DFT results

Experiment gives MgTe (P63mc) a band gap of 3.49 eV (β, wurtzite, direct). B3LYP predicts that wurtzite magnesium telluride (P6_3mc) has a computed band gap of 3.75 eV. Experimentally, YTaO4 (P2/c) has an optical gap of 5.1 eV (at an unstated temperature, from absorption and luminescence, on a powder). DD-RSH-CAM+SOC predicts that YTaO4 (yttrium tantalate) (P2/c) (lattice parameters set to LaTaO4 values) has a computed band gap of 7.04 eV. HSE gives B3As2Sb (I-4m2) (under 2.5 GPa) a computed band gap of 1.47 eV. HSEsol predicts that Cs2Te5 (C2/m) has a computed band gap of 1.07 eV. r²SCAN-L gives Ti4GaSn (C2/m) a computed band gap of 0.00 eV. AM05 predicts that Sn2AgNi2Pd (Cmmm) has a computed band gap of 0.00 eV. GGA-PBEsol predicts that GaRbGeBrCl5 (P1) has a computed band gap of 2.65 eV. r²SCAN predicts that RbCrTe2 (R3m) has a computed band gap of 0.56 eV. r²SCAN gives Cr4Pd (Fmmm) (on the lattice of V4Pd) a computed band gap of 0.00 eV. r²SCAN predicts that rhombohedral perovskite NiPrO3 has a computed band gap of 0.00 eV. GGA-PBEsol predicts that Ga2Ti6N (I4/mmm) has a computed band gap of 0.00 eV. r²SCAN-L predicts that TiCo2Ni (P4/mmm) has a computed band gap of 0.00 eV. rev-vdW-DF2 predicts that A15 SnMo3 has a computed band gap of 0.00 eV. r²SCAN+rVV10 gives V3NbPt4 (I4/mmm) a computed band gap of 0.00 eV. DD-r²SCANH predicts that HfSeH2 (R3m) has a computed band gap of 1.14 eV. HSE12s gives Pb2VCl6 (C2/m) a computed band gap of 3.04 eV. HSE predicts that InPdHf (Cmcm) has a computed band gap of 0.00 eV. HSE predicts that V5Ga (Cmmm) has a computed band gap of 0.00 eV. BLYP predicts that TiGeO4 (Cmmm) (+1.5% uniaxial strain along [001], other dimensions held) has a computed band gap of 0.86 eV. HSE gives IrCuSiS4 (Imma) (lattice parameters set to CuIrGeS4 values) a computed band gap of 2.05 eV. HSE gives Al5GaN5As (R3) a computed band gap of 2.82 eV. HSE gives ZrMg2O4 (Imma) a computed band gap of 5.53 eV. DFT-LDA predicts that ordered Mg0.75Zn0.25O (P-6m2) (under biaxial strain of +1.5% in the (0001) plane) has a computed band gap of 2.40 eV. PBEsol+D3(BJ) gives CuCl3 (C2/m) (-3.6% strain along [001], no Poisson relaxation) a computed band gap of 0.00 eV. r²SCAN+SOC predicts that Rh9Ta2Zr (P-3m1) (+2% strain along [11-20], no Poisson relaxation) has a computed band gap of 0.00 eV. GGA-PBEsol gives Al2CaSrSi2O8F2 (C2) (under biaxial strain of -1.5% in the (010) plane) a computed band gap of 5.34 eV. GGA-PBEsol gives Te3SeO8 (C2) a computed band gap of 2.86 eV. PBEsol+DMFT predicts that SnInNi (Ima2) has a computed band gap of 0.00 eV. r²SCAN+rVV10 predicts that RhIrMo2 (I4/mmm) has a computed band gap of 0.00 eV. WC gives Sr2CaSb2 (P-3m1) a computed band gap of 0.32 eV. HSE gives YRbSe2 (R3m) a computed band gap of 2.96 eV. r²SCAN predicts that Mg2OS (Pmmn) (under 4 GPa) has a computed band gap of 3.88 eV.